We ran HSE06 on the (010) surface of monoclinic Zn2CdHg3Te6 in Cm (t_film = 6.7 Å) and found that its electron affinity is 3.57 eV.
When the (100) surface of orthorhombic TiW in Cmmm (t_film = 7.9 Å) is calculated with r²SCAN, the work function is 3.76 eV.
We ran PBEsol on the (100) surface of orthorhombic TiSe in Pnma (t_film = 6.4 Å) (remark: doubtful: the cells may differ in a second way, such as a distortion that only some of them made, so their differences needn't come from the stated change) and found that its mean distance to the nearest neighbour is 2.483 Å, its distance between the film's outermost nuclei is 6.649 Å and its shortest distance between two atoms is 2.444 Å.
We ran r²SCAN+SOC on a Ga-on-C substitution (Ga_C) (site 1 of 3) in monoclinic C3GeSi6 in Cm (1-in-9 replacement) (remark: doubtful: it includes the strain energy of another functional's geometry) and found that its substitution energy is 0.35 eV.
We ran PBEsol on the (311) surface of bcc Sr (t_film = 6.5 Å) and found that its surface energy is 0.45 J/m2.
We ran HSE06@PBE on a free-standing 2D crystal of tetragonal MgPbO2 in P4mm (4-layer-thick film) and found that its computed smallest direct gap is 2.929 eV.
When orthorhombic ordered Cd0.25Zn0.75O in Amm2 is calculated with PBEsol, the lattice constant a is 3.305 Å, the lattice constant b is 7.863 Å, the lattice constant c is 8.285 Å, the density is 5.747 g/cm³, the mean distance to the nearest neighbour is 1.983 Å and the mean distance from Zn to its 4 nearest neighbours is 1.989 Å.
We ran PBEsol on beta-Co and found that its density of states within about 0.2 eV of the Fermi level is 1.113 states/eV per atom, its mean Fermi velocity is 3.843 10⁵ m/s, its spin polarisation near the Fermi level is -74.00 % and its largest spin moment on one atom is 1.734 μB. Measurements on Co (cubic close-packed (fcc), nanocrystalline, Fm-3m) find an ordered moment of 1.8 μB (film, 21.6 nm, for Co, 300 K, SQUID magnetometry).
When the (100) surface of orthorhombic MnCoB2 in Pmn2_1 (t_film = 4.5 Å) is calculated with PBE, the computed band gap is 0.00 eV.
We ran PBE+D3(BJ) on a free-standing 2D crystal of trigonal VSn3S8 in P-3m1 (number of layers: 1) (remark: doubtful: the cell's symmetry or starting geometry may have kept it from a lower structure) and found that its cleavage energy is 0.38 J/m2.
We ran HSE06@PBE on a free-standing 2D crystal of tetragonal GeS2 in P4_2/nmc (4-layer-thick film) and found that its ionization energy is 6.34 eV.
When neutral interstitial Ru (Ru_i) in orthorhombic Co2NiRuSi8 in Fmmm (24 atoms/cell) is calculated with TPSS, the density of states within about 0.4 eV of the Fermi level is 0.335 states/eV per atom.
When tetragonal Rh2LiAuPb8 in P422 is calculated with PBEsol, the density of states within about 0.4 eV of the Fermi level is 0.503 states/eV per atom and the energy of mixing from RhAuPb4 and RhLiPb4 in the I422 structure is 0.904 meV/atom.
When the (100) surface of Pt2Mo-type VNi2 (t_film = 3.7 Å) is calculated with LDA, the density of states within about 0.2 eV of the Fermi level is 1.556 states/eV per atom.
We ran PBE+U on triclinic Li2CuMo2O8 in P-1 and found that its largest spin moment on one atom is 0.703 μB.
We ran LDA on the (11-20) surface of rhombohedral AgHF2 in R-3m (t_film = 7.4 Å) and found that its ionization energy is 6.31 eV.